First-principles data

Crystal & Symmetry & System & experimental value & Theory & Remark & Result \\
\hline
LiAgF$_{2}$ & Cm, #8 & -1.6% [100] uniaxial strain & - & DFT (PBEsol) & doubtful: the differences between the cells may be largely numerical noise or rounding & mean electron effective mass 0.76 m_e \\
wurtzite ZnO & P6$_{3}$mc, #186 & -1.5% [11-20] uniaxial strain & unstrained ZnO (P63mc): volume = 11.80 Å³/atom (diffraction) & PET-OMat-S+D3(BJ) (machine-learned potential) & - & volume 12.1 Å³/atom \\
AlCu & P63/mmc & on the lattice of SnCu & - & DFT (PBE) & - & mean distance to the nearest neighbour 2.636 Å; mean distance from the Al site to its 6 nearest neighbours 2.737 Å \\
TaWCo$_{6}$ & P-6m2, #187 & -2% [0001] uniaxial strain & - & MS2 & - & density of states within about 0.2 eV of the Fermi level 0.818 states/eV per atom \\
RuGe & F-43m, #216 & - & - & LAK & - & volume 21.5 Å³/atom \\
Si$_{5}$C$_{3}$ & P-43m, #215 & at 2 GPa & - & DFT (PBEsol) & - & volume 12.3 Å³/atom \\
TaW$_{2}$Mo$_{2}$ & C2/m, #12 & -0.8% isotropic strain within the (001) plane & - & EAM (force field) & - & energy relative to the unstrained cell 2.984 meV/atom; mean in-plane stress, positive in tension -3.718 GPa \\
HfWO5 & Pm & - & - & DFT (PBE) & - & formation energy -2.65 eV/atom \\
K$_{3}$NaCrCl$_{6}$ & R-3m, #166 & at 2 GPa & - & r2SCAN meta-GGA & - & change in volume -9.150 % \\
corundum-type In$_{2}$O$_{3}$ & R-3c, #167 & - & volume = 12.61 Å³/atom (diffraction) & DFT (PBE) & - & volume 13.2 Å³/atom \\
VNbO4 & Cmmm & - & - & DFT (PBE) & - & volume 11.2 Å³/atom \\
GeSSe & P3m1, #156 & - & - & DFT-LDA & - & shear modulus (Hill average) 14.16 GPa; Young's modulus (Hill average) 38.10 GPa; elastic constant C11 88.33 GPa; elastic constant C12 62.02 GPa; elastic constant C13 24.31 GPa; elastic constant C33 36.27 GPa \\
BiSb$_{3}$Se$_{3}$Te$_{3}$ & R3m, #160 & at 1.5 GPa & - & HSE03 & doubtful: the gap is so narrow that the bands may be crossed or inverted & calculated band gap 0.11 eV \\
Hg$_{8}$S$_{7}$Se & P3m1, #156 & - & - & SevenNet-l3i5 (machine-learned potential) & without LO-TO splitting & highest zone-center phonon frequency 270 cm-1 \\
SnGeSb4Te8 & - & sheet, +1% biaxial strain in its plane & - & HSE06 hybrid DFT & - & calculated band gap 0.69 eV \\
Si$_{2}$As$_{2}$O & Cmc2$_{1}$, #36 & constrained to the Si$_{2}$P$_{2}$O lattice & - & DFT (PBEsol) & - & mean distance to the nearest neighbour 1.921 Å; mean distance from the As site to its 3 nearest neighbours 2.344 Å \\
Zn$_{2}$InAl$_{3}$O$_{8}$ & Cm, #8 & - & - & DFT (PBEsol) & doubtful & hole mass (harmonic mean over directions) 1.242 m_e \\
Y2ScAlO6 & P4/mmm & - & - & DFT (PBE) & - & volume 11.6 Å³/atom \\
NbCl2Br2 & Cm & - & - & PBE+D3(BJ) & - & formation energy -1.27 eV/atom \\
Ba2TiSnO6 & Fm-3m & +2.4% biaxial strain in the (001) plane, other dimensions held & - & r²SCANh & - & calculated smallest direct gap 3.862 eV \\
LaAu$_{3}$Al$_{7}$ & R-3c, #167 & - & - & r2SCAN meta-GGA & - & volume 18.5 Å³/atom \\
B$_{4}$NP$_{2}$As & Amm2, #38 & at 8 GPa & - & PET-MAD-S 1.6 (machine-learned potential) & - & volume 10.3 Å³/atom \\
B1 NaBr & - & -2.4% isotropic strain within the (001) plane & - & AM05 & - & mean electron effective mass 0.32 m_e \\
HfW$_{3}$Mo$_{2}$N$_{6}$ & C2/m, #12 & -1.2% isotropic strain within the (001) plane & - & DFT (PBE) & - & volume 10.3 Å³/atom \\
1T-SnSe$_{2}$ & - & +3% [1-100] uniaxial strain & - & SevenNet-0+D3(BJ) (machine-learned potential) & - & lowest optical phonon at the zone centre (negative if imaginary) 117.3 cm⁻¹ \\
Co$_{4}$Pt$_{2}$TiNiAl$_{8}$ & Imm2, #44 & - & - & PW91 & - & density of states within about 0.4 eV of the Fermi level 0.542 states/eV per atom \\
NaAgCl$_{2}$ & P3m1, #156 & - & - & r2SCAN meta-GGA & - & mean electron effective mass 0.43 m_e \\
InS & R3m, #160 & - & InS (Pnnm): highest zone-centre phonon = 317.6 cm⁻¹ (single crystal, 300 K, Raman scattering) & CHGNet 0.3.0+D3(BJ) (machine-learned potential) & without LO-TO splitting & highest zone-center phonon frequency 235 cm-1 \\
Ba$_{2}$SrSi$_{6}$N$_{2}$O$_{12}$ & P3, #143 & at 12 GPa & - & GLLB-SC & - & hole mass (harmonic mean over directions) 2.300 m_e \\
ZrTe & Fm-3m, #225 & - & ZrTe (P-6m2): volume = 23.63 Å³/atom (diffraction) & optB86b-vdW & - & volume 25.0 Å³/atom \\
alpha-CsPbI$_{3}$ & - & at 2 GPa & - & DFT-LDA & - & lowest optical phonon at the zone centre (negative if imaginary) -35.78 cm⁻¹ \\
HfTiN$_{2}$ & P-6m2, #187 & constrained to the HfZrN$_{2}$ lattice & - & DFT (PBE) & doubtful & mean Fermi velocity 3.648 10⁵ m/s \\